DFT results

IrPtCu2Al4 (space group P3m1) / PET-OMat-S (machine-learned potential) (remark: without LO-TO splitting) / highest-frequency Γ mode without LO–TO splitting 367 1/cm
Pd2Tl3 (space group P-3m1) / DFT-PBEsol / V/N 21.5 Å^3/atom
Ir2Mg3Si2Zn (space group P3m1) / PET-OMat-S (machine-learned potential) / heat of formation -0.55 eV/atom
MnNiGa (space group P63/mmc) / MS-PBEl (remark: doubtful: it includes the strain energy of another functional's geometry) / heat of formation -0.34 eV/atom
Ca3O9Sc4 (space group R3), cell parameters taken from Sr3Sc4O9 / DFT-PBEsol / lowest zone-center optical phonon frequency (negative if imaginary) 80.35 1/cm / average ε∞ 4.309 / mean long-wavelength refractive index 2.076 / optical birefringence (extraordinary minus ordinary) 0.021
CLiSc (space group F-43m), +1% [111] uniaxial strain / PET-OMat-S (machine-learned potential) / strain energy per atom 0.387 meV/atom / uniaxial stress (tension positive) 1.054 GPa
rock-salt CaO, sheared by +1.8% between the [110] and [001] axes / DFT-HSE06 / calculated energy band gap 5.28 eV [measured: unstrained CaO (Fm-3m): band gap = 6.9 eV (direct, from optical data)]
Hf2VMo2 (space group R-3m) / DFT-PBEsol (remark: without LO-TO splitting) / highest-frequency Γ mode without LO–TO splitting 218 1/cm
Ba3O7Ti2 (space group Fmm2) / DFT-HSE06 / calculated lowest direct band-gap energy E_dir 4.026 eV
Cu2Ge (space group P-62m) / optB88-vdW / mean density of states in a window of roughly ±0.2 eV centred on EF 0.301 states/eV per atom
WTi3C4 (space group P-6m2) / AM05 / V/N 10.5 Å^3/atom
Mg2Zn3CdS2Se4 (space group P1) / PET-OMat-S+D3(BJ) (machine-learned potential) / GH 20.75 GPa / aggregate Young's modulus Y (VRH) 55.72 GPa / largest normal-mode wavenumber at the simulation cell's Brillouin-zone center 359.6 1/cm / E_mix (ref. MgCd2SSe2 and MgZn2SSe2, both Cmc21) 3.316 meV/atom / Voigt-Reuss-Hill Poisson ratio ν_VRH 0.343 / longitudinal acoustic velocity (polycrystalline average) 4.469 km/s
Mg2SeTe (space group R3m), -1.2% biaxial strain parallel to (0001) / DFT-PBEsol / calculated lowest direct band-gap energy E_dir 1.610 eV
AsBrS (space group P-1), under 2 GPa / DD-r2SCANH / calculated lowest direct band-gap energy E_dir 2.084 eV
Hf3VC4 (space group I4/mmm), on the lattice of Hf3TaC4 / DFT-HSE06 / mean density of states in a window of roughly ±0.2 eV centred on EF 0.253 states/eV per atom
low-pressure BMg3N3, -1.5% biaxial strain parallel to (0001) / MS1 / calculated energy band gap 2.03 eV
HgSeTe4Zn4 (space group R3m) / DFT-r2SCAN / average electron effective mass 0.08 m₀
CoGe (space group Pnma), -3% biaxial strain parallel to (010) / PET-OMAD-S (machine-learned potential) / V/N 12.6 Å^3/atom
3R-AlCuO2, +0.8% [11-20] uniaxial strain / DFT-r2SCAN / V/N 9.9 Å^3/atom [measured: unstrained AlCuO2 (R-3m): volume = 10.04 Å³/atom (diffraction)]
AuBiO8W2 (space group I-4) / DFT-PBEsol / C33 116.0 GPa / C44 1.71 GPa / Voigt-Reuss-Hill Poisson ratio ν_VRH 0.451
MgSe2Zn (space group R3m) / mBJ / average electron effective mass 0.22 m₀
CdInSr (space group C2/m) / DFT-PBEsol / mean density of states in a window of roughly ±0.2 eV centred on EF 0.460 states/eV per atom / GH 25.33 GPa / aggregate Young's modulus Y (VRH) 62.87 GPa / Drude ħω_p (rms average over x, y and z) 3.578 eV / direction-averaged resistivity scaling figure of merit (ρ0λ) 23.08 10⁻¹⁶ Ω m² / Voigt-Reuss-Hill Poisson ratio ν_VRH 0.241
PbSnS2 (space group R-3m), +1% biaxial strain in the (0001) plane / DFT-PBEsol / V/N 24.9 Å^3/atom
ZrRhPdPt (space group Pmmm) / DFT-PBEsol / mean density of states in a window of roughly ±0.2 eV centred on EF 0.747 states/eV per atom / avg. Fermi velocity vF 3.379 10⁵ m/s / GH 110.1 GPa / aggregate Young's modulus Y (VRH) 284.7 GPa / Voigt-Reuss-Hill Poisson ratio ν_VRH 0.292 / longitudinal acoustic velocity (polycrystalline average) 5.309 km/s
CuV5 (space group Cmmm) / r2SCAN+SOC / V/N 13.0 Å^3/atom
Ge2Si (space group Fm-3m) / DFT-HSE06 (remark: doubtful: it relaxed to a cell whose proportions differ from the given one's by over 8%) / lowest zone-center optical phonon frequency (negative if imaginary) 126.8 1/cm
CsKAuP (space group Ama2), on the lattice of RbKAuP / DFT-HSE06 / calculated energy band gap 1.64 eV
Au2CaSi (space group R-3m) / DFT-HSE06 / calculated energy band gap 0.00 eV
Cd5Hg2S6Se (space group Imm2) / DFT-HSE06 / calculated lowest direct band-gap energy E_dir 1.190 eV
Al2AsIn3Sb4 (space group R3m), +2% biaxial strain parallel to (10-10) / DFT-PBEsol (remark: without LO-TO splitting) / highest-frequency Γ mode without LO–TO splitting 333 1/cm
CoSc3 (space group P63/mmc), cell parameters taken from Sc3Sn / PET-OMat-S (machine-learned potential) (remark: without LO-TO splitting) / highest-frequency Γ mode without LO–TO splitting 245 1/cm
CLaSi2Ti2 (space group P4/mmm) / PET-OMAD-S (machine-learned potential) / C44 75.69 GPa / Voigt-Reuss-Hill Poisson ratio ν_VRH 0.228 / longitudinal acoustic velocity (polycrystalline average) 6.719 km/s / transverse sound velocity vt of the polycrystalline aggregate 3.987 km/s / Debye temperature from elastic wave velocities 516.3 K